Simulation summary

tetragonal Tl2NbO3F in I4mm, uniaxial strain ∥ [100]: -0.5% by r2SCAN meta-GGA (remark: doubtful) -> shortest Nb–neighbor distance in the first coordination shell 1.821 Å
orthorhombic TaV4Mo in Cmmm by HSE06 hybrid DFT -> electronic density of states near the Fermi level (within about 0.2 eV) 0.870 states/eV per atom
hexagonal KScS2 in P63/mmc by r2SCAN meta-GGA -> mass per unit volume 2.668 g/cm³, nearest-neighbor distance averaged over all atoms 2.748 Å, unit cell dimension a 3.825 Å, c-axis lattice parameter 14.56 Å, average distance from the K site to its 6 nearest neighbors 3.142 Å
orthorhombic Ta2Nb2Ir5 in Immm by HSE06 hybrid DFT -> calculated bandgap 0.00 eV
triclinic C10H6Br2N2O4 in P-1, P = 2 GPa by HSE06+D3 -> volume per atom 11.1 Å^3/atom
Ca3Ti2O7 in Cmc21 by HSE06 hybrid DFT -> calculated Eg^dir 4.057 eV; vs experimental value: band gap = 3.94 eV (single crystal, 300 K, optical absorption)
monoclinic TaNbVO6 in Cm, magnetic configuration: parallel by SOGGA -> volume per atom 12.0 Å^3/atom
orthorhombic CuNiO2 in Pmmm, uniaxial strain ∥ [010]: +1% by optPBE-vdW -> electronic density of states near the Fermi level (within about 0.4 eV) 0.552 states/eV per atom
AuAgBr5 in C2/m, +1.6% biaxial strain in the (100) plane, other dimensions held by HSE06+D3(BJ) -> calculated bandgap 0.00 eV
tetragonal silver aluminium selenide in P-4m2, (001) biaxial strain, ε = -1.5% by PET-MAD-S 1.6 (machine-learned potential) -> volume per atom 24.2 Å^3/atom; vs experimental value: unstrained AgAlSe2 (I-42d): volume = 23.83 Å³/atom (diffraction)
orthorhombic VRhCoPd in Pmmm by DFT-LDA -> formation energy per atom -0.23 eV atom⁻¹
tetragonal UPt5Al2 in I4/mmm by DFT-LDA -> magnetic moment 0.26 Bohr magnetons per atom
V4Ir4Zn3Cu in I4mm by DFT-LDA (remark: doubtful: it includes the strain energy of another functional's geometry) -> formation energy per atom -0.38 eV atom⁻¹
Sn6Si3C in I-4m2 by SG4 -> calculated bandgap 0.00 eV
Pt5Cu in P-62m by r²SCAN+SOC (remark: doubtful: it includes the strain energy of another functional's geometry) -> formation energy per atom 0.01 eV atom⁻¹
tetragonal CsRbNbCl4Br2 in I-4m2, uniaxial strain ∥ [001]: -3% by SevenNet-l3i5 (machine-learned potential) -> volume per atom 33.8 Å^3/atom
cubic Fe4PtPd in F-43m by DFT-LDA -> magnetic moment 1.60 Bohr magnetons per atom
tetragonal TiTaO4 in I-4m2, under biaxial strain of +1.6% in the (001) plane, other dimensions fixed by r2SCAN meta-GGA -> calculated bandgap 0.00 eV
FeNiAu2 in P4mm by DFT-LDA -> electronic density of states near the Fermi level (within about 0.2 eV) 0.813 states/eV per atom, average band velocity magnitude at EF 3.122 10⁵ m/s, spin polarization near EF -63.07 %, maximum atom-resolved spin moment 2.635 Bohr magnetons, MCA energy (positive for easy-axis anisotropy) -0.154 meV atom⁻¹, uniaxial magnetocrystalline anisotropy constant Ku (positive for easy axis) -1.784 MJ/m³
AuAsS in Pca21 by DFT-LDA (remark: doubtful: it includes the strain energy of another functional's geometry) -> formation energy per atom -0.12 eV atom⁻¹
orthorhombic GaIn3N4 in Imm2 by DFT-LDA -> calculated bandgap 0.00 eV
monoclinic Nb3VCo2Si4 in C2 by N12 -> volume per atom 13.7 Å^3/atom
tetragonal K2TeCl4Br2 in I4/mmm by DD-RSH-CAM -> calculated bandgap 4.06 eV
trigonal NaMgSbCl6 in P312 by r2SCAN meta-GGA -> volume per atom 25.8 Å^3/atom